Computed values

At the SevenNet-l3i5 (machine-learned potential) level, Pd3Ir (No. 221) shows a lowest optical phonon at the zone centre (negative if imaginary) of 105.9 cm⁻¹.
According to vdW-DF-cx, GaInO3 (No. 12) (remark: doubtful) has a hole mass (harmonic mean over directions) of 0.526 m_e.
According to HSE06@PBE, InGa2Al3P6 (No. 6) has a calculated band gap of 2.15 eV.
According to MACE-MPA-0 (machine-learned potential), Fe2IrNi2 (No. 166) (remark: not the ground state) has a shear modulus (Hill average) of 71.59 GPa, a Young's modulus (Hill average) of 190.0 GPa, an elastic constant C11 of 318.9 GPa, an elastic constant C12 of 136.4 GPa, an elastic constant C13 of 114.0 GPa and an elastic constant C33 of 286.3 GPa.
According to MEAM (force field), Nb (under an applied pressure of 8 GPa) has a volume of 17.3 Å³/atom. Experiment gives Nb (Im-3m) at ambient pressure a volume of 18.56 Å³/atom (diffraction).
At the DFT (PBE) level, B31 NiSi (ε_biax = -1% in the (100) plane) shows a volume of 12.1 Å³/atom. Experimentally, unstrained NiSi (Pnma) has a volume of 12.10 Å³/atom (diffraction).
According to MACE-MPA-0 (machine-learned potential), GeSi2N4 (No. 9) (ε_biax = -1% in the (001) plane) has a volume of 10.2 Å³/atom.
At the PBE+D3(BJ) level, ordered In0.75Ga0.25Se (No. 6) shows a shear modulus (Hill average) of 15.94 GPa, a Young's modulus (Hill average) of 40.18 GPa and a Poisson's ratio (Hill average) of 0.260.
According to DFT-LDA, CuSe (No. 225) (remark: doubtful: it includes the strain energy of another functional's geometry) has an energy relative to the P63/mmc structure of 10.18 meV/atom.
At the PET-OMat-S (machine-learned potential) level, FeAg3 (No. 221) (remark: not the ground state; without LO-TO splitting) shows a top optical phonon of 175 cm-1.
At the DFT (PBE) level, Al5InSb6 (No. 157) (ε_biax = -1% in the (0001) plane) shows an energy relative to the unstrained cell of 2.139 meV/atom and a mean in-plane stress, positive in tension of -1.113 GPa.
According to PBE+D3(BJ), SnO (No. 31) has a longest distance from Sn to its first shell of neighbours of 2.169 Å.